Computed values

Within WC, InTlBi2 [P3m1] is found to have a calculated bandgap energy of 0.00 eV.

Within PBE0, Pt₃SSe₅ [P3m1] (in the unit cell of Sn₃SSe₅) is found to have a calculated bandgap energy of 1.67 eV.

CdSnZnO3 [P4mm] (on the lattice of MgSnZnO3) was studied in r2SCAN, where its calculated bandgap energy equals 0.00 eV.

Within HSE06@PBE, ordered Ge₀.₁₂₅Si₀.₈₇₅ [C2/m] ((010) in-plane biaxial strain of +0.75%) is found to have a calculated bandgap energy of 1.07 eV.

fct PtFe (at 20 GPa) was studied in PBE, where its calculated bandgap energy equals 0.00 eV.

MoSSe [P-6m2] (+1% uniaxial strain along [0001]) was studied in PBE0@PBE, where its calculated bandgap energy equals 1.92 eV. When MoSSe (P3m1) is measured, the band gap is 1.96 eV (film, 1 layer, 13 K, scanning tunnelling spectroscopy).

ordered Ga₀.₈₇₅Al₀.₁₂₅Sb [P3m1] was studied in HSE06@PBE, where its calculated bandgap energy equals 0.71 eV.

Within HSE06@PBE, ordered K₀.₅Li₀.₅TaO₃ [R32] (at 8 GPa) is found to have a calculated bandgap energy of 4.54 eV.

Within HSE06, Mg2ZrGeO6 [R3] is found to have a calculated bandgap energy of 5.51 eV.

Within GW (G0W0 from PBE), ordered ZnTe₀.₅Se₀.₅ [P4̄m2] ((100) in-plane biaxial strain of +1%) is found to have a calculated bandgap energy of 1.50 eV. Experiment gives unstrained ZnTe0.5Se0.5 (alloy, F-43m) a band gap of 2.3 eV.

Within LDA (VWN), the Ti-W compound TiW [P2₁/m] ((001) in-plane biaxial strain of +1.5%) is found to have a calculated bandgap energy of 0.00 eV.

GaSbSeTe₂ [Imm2] ([001] axis strained uniaxially by +1.5%) was studied in PBEsol, where its calculated bandgap energy equals 0.00 eV.

2H-ZnS ((0001) in-plane biaxial strain of -1.5%) was studied in PBE, where its calculated bandgap energy equals 2.09 eV. When unstrained ZnS (2H, P63mc) is measured, the band gap is 3.91 eV (2 K, gap at Gamma).

the Co-Ni-Al compound Co₄NiAl₅ [P4/m] was studied in PBEsol, where its calculated bandgap energy equals 0.00 eV.

Pb2BiTaO6 [Pmm2] was studied in HSE06@PBE, where its calculated bandgap energy equals 2.34 eV.

Within PBE0, Pb₆SSe₅ [P2/m] is found to have a calculated bandgap energy of 1.51 eV.

Within HSE06, a free-standing 2D crystal of ScGe₂SbS₅ is found to have a calculated bandgap energy of 1.18 eV.

Within PBE0@PBE, GeF₂ [Pnma] (+1.5% (001) biaxial strain, out-of-plane dimension fixed) is found to have a calculated bandgap energy of 5.97 eV.

ordered W₀.₅Mo₀.₅O₃ [P2₁/m] (33% unlike-species pairs, P21/m ordering) was studied in HSE06, where its calculated bandgap energy equals 2.41 eV.

Within PBEsol, PbGeSSe [Pmn21] (+3% shear strain between [001] and [100]) is found to have a calculated bandgap energy of 0.36 eV.

A free-standing 2D crystal of AgP₂BiS₆ was studied in r2SCAN, where its calculated bandgap energy equals 2.32 eV.

Within SCAN, ordered Sc₀.₅In₀.₂₅Al₀.₂₅N [R3̄m] ([0001] axis strained uniaxially by +1%) is found to have a calculated bandgap energy of 1.81 eV.

the molybdenum cobalt sulfide Mo₂CoS₄ [C2/m] ((001) in-plane biaxial strain of +1.5%) was studied in r2SCAN, where its calculated bandgap energy equals 0.00 eV.

Within PBE+D3(BJ), Mo2SeTe3 [P3m1] (-0.75% biaxial strain in the (0001) plane) is found to have a calculated bandgap energy of 0.47 eV.

Within r2SCAN, the magnesium copper phosphide MgCuP [Pnma] is found to have a calculated bandgap energy of 0.25 eV.

HfSnSi₂O₈ [Pm] (22% unlike-species pairs, Pm ordering) was studied in mBJ (remark: doubtful: a label or description may not fit the structure that was computed), where its calculated bandgap energy equals 3.93 eV.

Within PBEsol, ordered Hg₀.₅Zn₀.₅S [P3m1] (+6.75% shear deformation between [11̄00] and [112̄0]) (remark: doubtful: the gap is so narrow that the bands may be crossed or inverted) is found to have a calculated bandgap energy of 0.12 eV.

Within HSE06@PBE, ordered AgGaSe₀.₅S₁.₅ [P1] is found to have a calculated bandgap energy of 1.93 eV.

Within PBEsol, ordered YIn₀.₅Ga₀.₅O₃ [R3] (+1.5% shear deformation between [11̄00] and [0001]) is found to have a calculated bandgap energy of 2.79 eV.

Within LDA, Mo₃Si₅C₈ [P3m1] ((0001) in-plane biaxial strain of +1.5%) is found to have a calculated bandgap energy of 0.00 eV.

AlGa3O6 [Cm] (+2% biaxial strain in the (010) plane, other dimensions held) was studied in PBE0@PBE, where its calculated bandgap energy equals 4.86 eV. Experimentally, Al0.5Ga1.5O3 (alloy, monoclinic beta, C2/m) has a band gap of 5.15 eV (film, XPS energy loss onset).

Within GW (G0W0 from PBE), Al4PAs3 [P-43m] is found to have a calculated bandgap energy of 1.89 eV.